Simulation summary

We ran r²SCAN on GeBi2Te4 (I-4m2) and found that its highest zone-center phonon frequency of the computed cell is 102.4 1/cm.

We ran GGA-PBE on a neutral In-on-Al antisite (site 1 of 2) in InGaAl2O6 (R3) (40-atom cell) and found that its average outward movement of the atoms coordinating the defect site is 0.162 Å and its largest displacement of a host atom is 0.211 Å.

When ZnO (P63mc) is measured, the ionisation energy is 7.92 eV. When the (001) rock salt ZnO surface (12.8 Å slab) is calculated with WC, the IP is 5.2 eV.

When ZrH (P42/mmc) is measured, the volume is 13.01 Å³/atom (diffraction). We ran GGA-PBE on γ-ZrH and found that its V/N is 13 Å3/atom.

When YScIn2N4 (P2/m) is calculated with DFT-LDA, the cell length a is 5.552 Å, the lattice constant b is 3.309 Å, the cell length c is 5.728 Å, the density is 7.047 g/cc, the avg. NN distance rNN is 2.287 Å and the conventional unit cell angle β is 110.1 degrees.

When LaSi2TaO8 (I-4m2, tetragonal) is calculated with GGA-PBEsol, the elastic stiffness coefficient c13 is 123.4 GPa, the elastic stiffness coefficient c33 is 446.5 GPa and the elastic stiffness coefficient c44 is 60.96 GPa.

When Ga4Al4Si3GeO20 (P1) is calculated with GGA-PBEsol (remark: doubtful: it includes the strain energy of another functional's geometry), the E_form is -2.5 eV/atom.

In the lab, SiO2 (P42/mnm) shows a formation enthalpy of -874.4 kJ/mol (stishovite, 298 K). We ran GGA-PBE on stishovite (SiO2) (P42/mnm) and found that its E_form is -2.6 eV/atom.

When a neutral Ga vacancy (next to 1 Ga, 2 S and 1 Se) in a sheet of Ga2SeS (36-atom cell, from the pure elements) is calculated with PBE+D3 (remark: doubtful: it includes the strain energy of another functional's geometry), the formation enthalpy is 2.7 eV.

We ran GGA-PBE on Ti4N4SO (Cm, monoclinic) and found that its cell length a is 5.965 Å, its lattice constant b is 10.66 Å and its cell length c is 5.392 Å.

We ran GGA-PBEsol on Zr2HfLa4O12 (R-3, rhombohedral) and found that its excess enthalpy over a mechanical mixture of R-3 La4Zr3O12 and R-3 La4Hf3O12 is -1.631 meV per atom and its hole effective mass mh* harmonically averaged over directions is 1.091 mₑ.

When the (11-20) MgKAs surface (P63mc, hexagonal) (4.5 Å slab) is calculated with GGA-PBE (remark: doubtful: it includes the strain energy of another functional's geometry), the surface energy per unit area is 0.4 J/m².

We ran GGA-PBEsol on neutral H_i in rock salt InN (supercell size: 32 atoms) and found that its theoretical gap between the highest occupied and lowest unoccupied levels is 0.000 eV.

When the (11-20) surface of CdHgSTe (R3m) (8.7 Å film) is calculated with GGA-PBE, the theoretical VBM–CBM gap is 0.9 eV.

We ran GGA-PBEsol on K_Cs in ordered Cs0.25Rb0.75H (Pm-3m, cubic) (1 out of 4) and found that its cell length a is 5.976 Å, its average distance from the impurity site to the 6 nearest atoms is 2.851 Å and its atomic volume change ΔΩ/Ω0 is -2.550 %.

When Ni2PdPtSi2Ge2 (Pm, monoclinic) is calculated with GGA-PBEsol, the density is 9.229 g/cc, the avg. NN distance rNN is 2.351 Å, the cell length a is 5.393 Å, the lattice constant b is 3.497 Å, the cell length c is 5.917 Å and the conventional unit cell angle β is 90.15 degrees.

When the (001) surface of rock-salt YSe (Fm-3m) (11.4 Å film) is calculated with GGA-PBEsol, the surface energy per unit area is 0.5 J/m².

When SnPbI6 (R3, rhombohedral) is calculated with PBE+D3(BJ), the hole effective mass mh* harmonically averaged over directions is 0.939 mₑ, the Voigt–Reuss–Hill shear modulus is 5.56 GPa, the E_VRH is 14.44 GPa, the elastic stiffness coefficient c11 is 19.93 GPa and the elastic stiffness coefficient c12 is 7.81 GPa.

We ran GGA-PBE on the (11-20) NiMnSeTe surface (P3m1, trigonal) (7.8 Å slab) (remark: doubtful) and found that its mean density of states in a window of roughly ±0.2 eV centred on EF is 0.527 states/eV per atom, its spin polarisation of the electronic states near the Fermi level is 45.70 % and its largest atomic spin magnetic moment is 3.712 μ_B.

We ran GGA-PBE on Be substituting for B in CuBS2 (I-42d) (1 in 8) (remark: doubtful: the moment doesn't fit the electron count, so bands are partly filled on this k-mesh) and found that its total spin magnetic moment of the cell is 0.703 μ_B and its largest atomic spin magnetic moment is 0.048 μ_B.

We ran MACE-MPA-0 (machine-learned potential) on In_Mo (site 3 of 3) in ReMo3S8 (Pmm2, orthorhombic) (1 out of 6) (remark: doubtful: it includes the strain energy of another functional's geometry) and found that its substitutional energy is 4.7 eV.

When the (11-20) ordered Ga0.5In0.5Sb surface (P3m1, trigonal) (6.8 Å slab) is calculated with LAK (remark: doubtful: it includes the strain energy of another functional's geometry), the surface energy per unit area is 0.4 J/m².

In the lab, B6P (R-3m) shows a formation enthalpy of -129.7 kJ/mol (298 K, from white phosphorus; uncertainty up to 25 kcal/mol; assumed Debye temperature used, vapour equilibrium). When B6P (R-3m, rhombohedral) is calculated with PBE+D3(BJ) (remark: doubtful: it includes the strain energy of another functional's geometry), the E_form is -0.3 eV/atom.

When Fe4Te7S (R3) is calculated with PET-OMat-S (machine-learned potential), the E_form is -0.1 eV/atom.

When orthorhombic FeB4 is calculated with DFT-LDA (remark: doubtful: it includes the strain energy of another functional's geometry), the E_form is -0.2 eV/atom.

We ran GGA-PBE on the (110) SnAuNi2 surface (Fm-3m, cubic) (8.8 Å slab) and found that its mean density of states in a window of roughly ±0.2 eV centred on EF is 0.652 states/eV per atom.

We ran GGA-PBE on CrMn2GaN (Pmm2) and found that its mean density of states in a window of roughly ±0.4 eV centred on EF is 0.868 states/eV per atom, its spin polarisation of the electronic states near the Fermi level is 0.26 % and its largest atomic spin magnetic moment is 1.439 μ_B.

Experimentally, bulk MoSe2 (P63/mmc) has a smallest direct gap of 1.57 eV (300 K, A exciton transition energy, exciton binding not added). We ran HSE06@PBE on a free-standing 2D crystal of rhombohedral MoSe2 (4 ML) (remark: doubtful: the step to a band edge, which was taken from another method's bands, may not hold here) and found that its theoretical minimum direct band gap is 1.820 eV.

We ran LDA (VWN) on the (111) fcc Ni surface (10.2 Å slab) and found that its net spin moment is 0.6 μ_B/atom.

We ran GGA-PBEsol on L12 Au3Pd (remark: doubtful) and found that its mean density of states in a window of roughly ±0.4 eV centred on EF is 0.378 states/eV per atom.

When In3PAsSb (Imm2, orthorhombic) is calculated with GGA-PBE (remark: without LO-TO splitting), the ω_max(Γ) is 273 1/cm.

We ran HSE on a free-standing 2D crystal of Bi2Sb2SeTe5 (Pm, monoclinic) (2 ML) and found that its theoretical VBM–CBM gap is 0.7 eV.